C2 Nb1 Si1 [I41/amd, no. 141] | PET-OMat-S (machine-learned potential) | formation energy: 0.3 eV atom⁻¹
As4 Ga3 In4 P3 [R3m, no. 160], ε_[0001] = -1.5%, uniaxial | PBEsol | strain energy: 1.944 meV per atom | σ (uniaxial, tension positive): -1.675 GPa
Sn2SSe2Te [P3m1] | LAK | density of electronic states g(E) within roughly 0.2 eV on either side of the Fermi level: 0.154 states/eV per atom
B1 Br1 O3 Pb2 [P321, no. 150] | optB88-vdW | calculated minimum vertical band gap: 3.401 eV; vs measured: band gap 3.33 eV (UV absorption edge)
Mn1 Ta4 [P-1, no. 2] | AM05 | density of electronic states g(E) within roughly 0.4 eV on either side of the Fermi level: 0.840 states/eV per atom
Bi1 Cl1 Se1 [P63mc, no. 186] | HSE06+D3 | atomic volume: 30 Å³ per atom
As1 Cu1 Pd1 [P4/nmm, no. 129] | LDA | density of electronic states g(E) within roughly 0.2 eV on either side of the Fermi level: 0.437 states/eV per atom
I1 Mg1 Sb1 Se2 [C2/m, no. 12], ε_[100] = -1.6%, uniaxial | PBEsol+D3(BJ) | calculated minimum vertical band gap: 1.192 eV
Ti2CoAl8 [P4/mmm] | SCAN | formation energy: -0.4 eV atom⁻¹
Cl1 F2 Rb1 [R-3m, no. 166] | PBEsol | average electron effective mass: 1.33 m_0
Cs1 Se1 Te1 Y1 [R3m, no. 160] | PET-MAD-S 1.6 (machine-learned potential) | formation energy: -1.9 eV atom⁻¹
ordered HgS0.75Se0.25 [I4/mmm, no. 139] | AM05 | density of electronic states g(E) within roughly 0.2 eV on either side of the Fermi level: 0.476 states/eV per atom
ZrNbVN3 [P6322] | PBEsol+SOC | density of electronic states g(E) within roughly 0.4 eV on either side of the Fermi level: 0.520 states/eV per atom | largest local magnetic moment (spin contribution): 0.630 μ_B | largest orbital moment magnitude on any atom: 0.020 μ_B
Re3 Si4 [I4/mmm, no. 139], 16 GPa | HISS+SOC | calculated band gap: 0.0 eV
Hf2 Nb1 S12 V5 [P1, no. 1], +3.6% biaxial strain in (001), no Poisson relaxation | HSE06 (remark: without LO-TO splitting) | highest phonon wavenumber at q = 0 (without LO–TO splitting): 416 1/cm
ordered CsCl0.2I0.8 [Immm, no. 71] | r2SCAN | atomic volume: 56 Å³ per atom